Computed values

According to PBEsol, MgCd₂S₃ (Cmc2₁) has a volume per atom of 23.9 Å³/atom.

According to r2SCAN-L, MgRuPdIn (F4̄3m) has a volume per atom of 16.2 Å³/atom.

At the SCAN level, Co₄ZrTaSi₄ (Cmmm) shows a volume per atom of 12.7 Å³/atom.

At the SCAN level, HfNbO₄ (I4̄m2) (at 12 gigapascals) shows a volume per atom of 12.7 Å³/atom.

According to LDA, Cd₃HgTe₄ (R3m) (at 2 gigapascals) has a volume per atom of 32.3 Å³/atom.

At the r2SCAN level, Ca₂Co₂Ge₂C (C2/m) shows a volume per atom of 16.4 Å³/atom.

According to HSE06, PdAgSn₄ (P4/mmm) has a volume per atom of 24.1 Å³/atom.

According to r2SCAN, YLu₃Sb₂S₂ (Cm) has a volume per atom of 23.9 Å³/atom.

According to PBEsol, Pb6STe5 (C2/m) has a volume per atom of 32.0 Å³/atom.

At the HISS level, AuMg₄ (I4/mmm) shows a volume per atom of 20.5 Å³/atom.

According to r2SCAN, CsMg₄P₃ (P4/mmm) has a volume per atom of 25.3 Å³/atom.

At the HSE06 level, CsRb₂AsF₆ (R3) shows a volume per atom of 21.5 Å³/atom.

According to SevenNet-l3i5 (machine-learned potential), Sn₃GeO₈ (P4̄m2) (at 10 gigapascals) has a volume per atom of 12.6 Å³/atom.

At the r2SCAN+SOC level, Ti₂MoAu (Fm3̄m) shows a volume per atom of 15.9 Å³/atom.

At the BEEF-vdW level, Lu₄PAsBi₂ (P2/m) shows a volume per atom of 26.2 Å³/atom.

According to PBEsol, Mg₂ZnO₃ (I4/mmm) has a volume per atom of 9.5 Å³/atom.

According to LDA, Hg₃GeS₄ (P1) has a volume per atom of 21.1 Å³/atom.

According to r2SCAN, SnSiGe2 (P3m1) has a volume per atom of 24.9 Å³/atom.

When unstrained Si3N4 (P63/m) is measured, the volume is 10.42 Å³/atom (diffraction). At the r2SCAN level, β-silicon nitride (under biaxial strain of +1.5% in the (0001) plane) shows a volume per atom of 10.7 Å³/atom.

According to PBEsol, KMgAs (P4/nmm) has a volume per atom of 26.4 Å³/atom.

According to HISS, RuPd (R3̄m) has a volume per atom of 13.8 Å³/atom.

According to vdW-DF-C09, Y4Au3Li (P4/mmm) (+2.4% biaxial strain in the (001) plane) has a volume per atom of 22.8 Å³/atom.

Experimentally, unstrained WIr (Pmma) has a volume of 14.78 Å³/atom (diffraction). At the PBEsol level, B19 WIr (under biaxial strain of +0.75% in the (100) plane) shows a volume per atom of 14.9 Å³/atom.

According to HSE06, Ba2IrO4 (I4/mmm) (-0.5% uniaxial strain along [110]) has a volume per atom of 15.1 Å³/atom.

According to r2SCAN, Be2SnZn2Te5 (Imm2) has a volume per atom of 28.3 Å³/atom.

At the r2SCAN+D3(BJ) level, PtO2 (R-3m) shows a volume per atom of 11.9 Å³/atom.

At the HSE06+D3(BJ) level, Sc₂AsPSe₈ (C2) shows a volume per atom of 24.1 Å³/atom.

According to LDA, CaZrP₂O₈ (P3̄m1) has a volume per atom of 12.6 Å³/atom.

According to PET-MAD-S 1.6 (machine-learned potential), Sn₂GeSi₅ (P4̄2m) (uniaxial strain ∥ [110]: +1.5%) has a volume per atom of 24.1 Å³/atom.

According to r2SCAN, Ta₃Cu₂ (I4/mmm) has a volume per atom of 15.6 Å³/atom.

At the r2SCAN level, niobium gallium carbide MAX phase (P6₃/mmc) (under biaxial strain of -0.75% in the (0001) plane) shows a volume per atom of 14.3 Å³/atom.

According to PBEsol, BaSc₂AgZn (I4mm) has a volume per atom of 25.7 Å³/atom.